Calculated properties

With PET-OMat-S (machine-learned potential), we obtain for Pt<sub>3</sub>Cd<sub>3</sub>In<sub>2</sub> [Pmm2, No. 25] a volume of 19.0 Å^3/atom.
Calculations on Pb<sub>2</sub>SbVO<sub>6</sub> [Pmm2, No. 25] with DFT (PBE) yield a magnetization M of 0.07 μB per atom.
With PET-OMAD-S (machine-learned potential), we obtain for FeSi-type CoSi (on the lattice of CoGe) a G<sub>H</sub> of 76.03 GPa, a VRH-averaged elastic modulus E of 184.6 GPa, an elastic constant C<sub>11</sub> of 184.7 GPa, an elastic constant C<sub>12</sub> of 68.95 GPa, an elastic constant C<sub>44</sub> of 91.27 GPa and a ν<sub>H</sub> of 0.214. Experimentally, unstrained CoSi (P213) has a C11 of 345.3 GPa (single crystal, 300 K), a C12 of 133.2 GPa (single crystal, 6.5 K, sound velocities) and a C44 of 118.5 GPa (single crystal, 6.5 K, sound velocities).
Calculations on YGaAl<sub>2</sub>O<sub>6</sub> [Cm, No. 8] with HSE06@PBE yield a calculated energy gap of 5.03 eV.
Calculations on cubic Sr2CdWO6 with DFT-LDA (remark: doubtful: it includes the strain energy of another functional's geometry) yield a relative total energy (I4/m phase taken as zero) of 64.76 meV atom⁻¹.
Calculations on GeSn2N4 [P21/m] (+3% uniaxial strain along [001], other dimensions held) with r2SCAN meta-GGA yield a mean nearest-neighbor separation of 1.937 angstrom, a shortest N–X distance (X in the first shell) of 1.846 angstrom and a distance from N to its farthest first-shell neighbor of 2.082 angstrom.
With DFT (PBEsol), we obtain for BiSb [R3m, No. 160] (+4.5% biaxial strain in the (11-20) plane) a strain energy per atom of 27.73 meV atom⁻¹ and a mean in-plane stress (negative in compression) of 2.839 GPa.
Calculations on ZnSnPAs [Pmm2, No. 25] (+1% uniaxial strain along [010], other dimensions held) with revPBE+D3(BJ) yield a strain energy per atom of 0.901 meV atom⁻¹ and a longitudinal stress in uniaxial tension (+) or compression (−) of 1.251 GPa.
Calculations on HfGeO4 [I-4m2] with PBE+U yield a volume of 12.9 Å^3/atom. In the lab, HfGeO4 (I41/a) shows a volume of 10.34 Å³/atom (diffraction).
With DFT (PBE), we obtain for MnFeAs [P4/nmm, No. 129] (+3% uniaxial strain along [110], other dimensions held) a mean nearest-neighbor separation of 2.420 angstrom, a shortest Mn–X distance (X in the first shell) of 2.513 angstrom and a distance from Mn to its farthest first-shell neighbor of 2.750 angstrom.
Calculations on SrGa<sub>2</sub> [P6/mmm, No. 191] (-0.8% uniaxial strain along [1-100]) with DFT (PBEsol) yield an average Poisson strain of 0.156 %.
Calculations on Li<sub>3</sub>Hg [Fm-3m, No. 225] (+1.6% biaxial strain in the (110) plane) with DFT (PBEsol) yield a volume of 17.4 Å^3/atom. In experiments on unstrained Li3Hg (Fm-3m), the volume is 17.65 Å³/atom (diffraction).
With r2SCAN meta-GGA, we obtain for Mg<sub>3</sub>ZnS<sub>4</sub> [C2/m, No. 12] (-1.2% biaxial strain in the (010) plane) a calculated energy gap of 2.29 eV.
With PBEsol+D3, we obtain for a free-standing 2D crystal of GaSe an EA of 3.71 eV.
Calculations on a sheet of GeBiSbTe4 with DFT (PBEsol) (remark: doubtful) yield an ionization energy of 5.25 eV.
Calculations on InBSb2 [Cm] with r2SCAN meta-GGA yield a calculated energy gap of 0.00 eV.